First-principles data

With DFT (r2SCAN), we obtain for In$_{5}$Ga$_{2}$P$_{3}$As$_{4}$ (R3m) a theoretical band-gap energy of 0.15 eV.
Calculations on InVO4 (Cmcm) (+0.75% shear strain between [010] and [001]) with DFT (r2SCAN) (remark: without LO-TO splitting) yield a highest-frequency Γ mode without LO–TO splitting of 943 1/cm. Measurements on unstrained InVO4 (Cmcm) find a highest zone-centre phonon of 918 cm⁻¹ (Raman).
With hybrid DFT (HSE06), we obtain for Zn$_{2}$Si$_{2}$P$_{2}$SbAs (C2) a ΔE$_{f}$ of -0.23 eV/atom.
With DFT (r2SCAN), we obtain for LiHIBr (Cm) a mean clamped-ion dielectric constant of 2.940 and an orientationally averaged refractive index in the long-wavelength limit of 1.715.
Calculations on HfZr$_{2}$RuN$_{4}$ (I4/mmm) with PET-OMat-S (machine-learned potential) yield a ΔE$_{f}$ of -1.25 eV/atom.
Calculations on Zr2MoC2N (P-3m1) with DFT (r2SCAN) yield a N(E) within ~0.2 eV of E$_{F}$ of 0.314 states/eV per atom, an intraband plasma frequency ω$_{p}$ (isotropic average) of 3.628 eV, an intraband plasma frequency ω$_{p}$ (E ∥ ab) of 4.110 eV, a Drude plasma frequency for light polarized along c of 2.386 eV, a direction-averaged ρλ of 16.49 10⁻¹⁶ Ω m² and a basal-plane resistivity scaling figure of merit (ρ$_{0λ}$) of 13.24 10⁻¹⁶ Ω m².
With DFT (r2SCAN), we obtain for Na$_{2}$TiTeO$_{6}$ (R3) ((0001) in-plane biaxial strain of -2.4%, no out-of-plane cell relaxation) a strain energy of 14.87 meV/atom and a mean in-plane stress (negative in compression) of -8.377 GPa.
With r2SCAN+SOC, we obtain for TiWAlC (P$\bar{3}$m1) a volume per atom of 13.4 Å3/atom.
Calculations on CoCuIn$_{3}$ (P3m1) (biaxially strained by +1% in the (11$\bar{2}$0) plane) with DFT (r2SCAN) yield a volume per atom of 18.3 Å3/atom.
With hybrid DFT (HSE06), we obtain for FeF$_{4}$ (iron(IV) fluoride) (Cmmm) (+1.5% [100] uniaxial strain, lateral dimensions fixed) (remark: not the ground state) a net magnetic moment μ of 0.00 μB per atom.
With hybrid DFT (HSE06), we obtain for HfSn$_{3}$S$_{5}$Se$_{3}$ (R3m) a theoretical band-gap energy of 1.13 eV.
Calculations on Be3CdSe2Te2 (R3m) with PET-MAD-S 1.6 (machine-learned potential) yield a ΔE$_{f}$ of -0.62 eV/atom.